DFT (r2SCAN) predicts that orthorhombic V2Mn7Rh2Ir8 (Immm, No. 71) has a V/N of 13.6 Å³ per atom.
HSE06 (on a learned potential's structures, which DFT didn't relax again where its forces were small, with any size correction from that potential's own relaxations, and in HSE06's lattice) predicts that orthorhombic Ca5Pb2O8 (Immm, No. 71) (ion: Cu, by: interstitial, directions: 1) has a HSE06 migration barrier of interstitial Cu along the lowest-energy path of 2.81 eV.
the Bethe-Salpeter equation (on r2SCAN's bands, from HSE06's gap) predicts that monoclinic TlLu7Ge4O20 (Pc, No. 7) (gap: HSE06) has a first optically allowed excitonic transition energy (using the HSE06 bandgap) of 3.41 eV.
HSE06+D3 predicts that BaWS4 (I41/a) has a ΔEf of -1.11 eV/atom.
RPBE gives the (001) surface of MgNi8Zn11Ge4 (Cm) (remark: relaxed again to a volume 9% larger than its try's) an E_ads(O) from RPBE of 0.25 eV, a CO adsorption energy using the revised PBE functional of Hammer, Hansen and Nørskov of -1.07 eV and a DFT-RPBE adsorption energy of atomic oxygen minus that of CO of 1.31 eV.
r2SCAN, against HSE06's band edges predicts that substitutional Hf on the Ta site (Hf_Ta) in sulvanite-type copper tantalum selenide (P-43m, No. 215) has a dopant acceptor ionisation energy from the valence-band edge of 0.07 eV and a min(ET − EV, EC − ET) for the deepest defect level of 0.07 eV.
RPBE predicts that the rhombohedral MnPt2Zn2Al2 (01-15) surface (R-3m, No. 166) has an E_ads(H) from RPBE of 0.32 eV.
r2SCAN+rVV10 predicts that orthorhombic Al7As4PS3 (Pmc2_1, No. 26) has a shear modulus of elasticity of 33 GPa and a Young's modulus E of 83 GPa.
r2SCAN+rVV10 gives the B2 FeCo (100) surface (Pm-3m, No. 221) a surface energy per unit area of 3.31 J/m^2.
DFT (r2SCAN) predicts that Li2Hf2Ti2O9 (P-3c1) has a calculated minimum direct band gap of 4.49 eV.
DFT (r2SCAN) gives KC2HO2N10·H2O (P21/c) a V/N of 11.9 Å³ per atom. When it is measured, the volume is 11.70 Å³/atom (170 K, diffraction).
DFT (r2SCAN) gives La11Cr4HfN20 (P4) (remark: the magnetic order is undecided) a net spin moment of 0.02 μB per atom.
DFT (r2SCAN) predicts that a neutral vacant Ni site (Va_Ni) in cubic Sc4NiPd3 (Im-3m, No. 229) has a M_tot(with vacancy) − M_tot(pristine) of 0.00 μ_B.
DFT (PBEsol) gives Sm4RhSn4 (C2/m) a V/N of 25.9 Å³ per atom.
DFT (r2SCAN) gives cubic Nd6Mg23Si (Fm-3m, No. 225) (remark: 4f moments left out) a net spin moment of 0.00 μB per atom.
DFT (PBEsol) gives emplectite BiCuS2 a shear modulus of elasticity of 26 GPa and a Young's modulus E of 68 GPa.
RPBE gives Pt8Al (C2/m) an E_ads(H) from RPBE of -0.38 eV, an OH adsorption energy using the revised PBE functional of Hammer, Hansen and Nørskov of 0.17 eV and a DFT-RPBE adsorption energy of atomic hydrogen minus that of OH of -0.55 eV.
r2SCAN+rVV10 gives a (010)-oriented surface of orthorhombic tetraindium triselenide (In4Se3) (Pnnm, No. 58) a surface energy per unit area of 0.38 J/m^2.
r2SCAN+rVV10 predicts that the orthorhombic Hf2Zr4AgHg (112) surface (Pmmm, No. 47) has a surface energy per unit area of 2.03 J/m^2.
DFT (r2SCAN) gives orthorhombic BaSi4O9 (Ama2, No. 40) a ΔEf of -3.09 eV/atom.
r2SCAN+U gives monoclinic Sr2ScV2O9 (P2_1/m, No. 11) a calculated minimum direct band gap of 0.88 eV.
DFT (r2SCAN) gives monoclinic Ir6BeGa4Al (C2/m, No. 12) a shear modulus of elasticity of 115 GPa and a Young's modulus E of 299 GPa.
PET-MAD, on structures that it relaxed and DFT didn't gives the cubic Ir2Mo3O12 (210) surface (P2_13, No. 198) (remark: on (210), O next to Ir, H to O) an energy barrier for dissociating gaseous H2O on the surface from a machine learning force field (MLFF), with structures optimised by the same model of 0.75 eV, a dissociation barrier of adsorbed H2O (MLIP, on MLIP-relaxed structures) of 1.56 eV, a transition-state energy for H2O dissociation (MLIP energies and geometries) of 0.75 eV and a MLIP energy of adjacent coadsorbed H2O fragments (MLIP-relaxed structures) of 0.74 eV.
G₀W₀@r2SCAN gives monoclinic SnTeO4F2 (P2_1/c, No. 14) a calculated electronic energy gap Eg in the G0W0 approximation of 3.29 eV.
HSE06 with spin-orbit coupling predicts that chalcopyrite BeCN2 has a calculated bandgap of 5.18 eV.
DFT-LDA predicts that V4RuPt7 (Cmm2) has a density of 16.76 g/cm3, an energy above the convex hull of competing phases of 39 meV/atom and a total density of states (TDOS) at EF of 0.81 per eV per atom.
DFT (r2SCAN) predicts that trigonal GdIn3Ga8F36 (P321, No. 150) has a ΔEf of -2.97 eV/atom.
DFT (r2SCAN) predicts that ReSi2 (I4/mmm) has a net spin moment of 0.00 μB per atom.
hybrid DFT (HSE06) gives orthorhombic InGaSbAs (Pca2_1, No. 29) a net spin moment of 0.00 μB per atom.
DFT (r2SCAN) predicts that monoclinic Na6VO4(O2)2 (P2_1/m, No. 11) has a mean surface energy of the equilibrium morphology of 0.37 J/m^2, a proportion of the equilibrium particle surface occupied by the dominant facet type of 29 %, an equilibrium morphology flatness of 1.21, an elongation of the Wulff shape of 1.12, an ECS sphericity of 0.88 and a formation energy E_f of 5 nm NPs of -1.652 eV/atom.
r2SCAN+rVV10 predicts that Ca8MgCd3As4Te6 (P3m1) has a density of 4.70 g/cm3, an energy above the convex hull of competing phases of 2 meV/atom and an E_coh per atom of 3.74 eV/atom.
r2SCAN+rVV10 gives trigonal LiMg2AlTeSe3 (P-3m1, No. 164) a net spin moment of 0.00 μB per atom.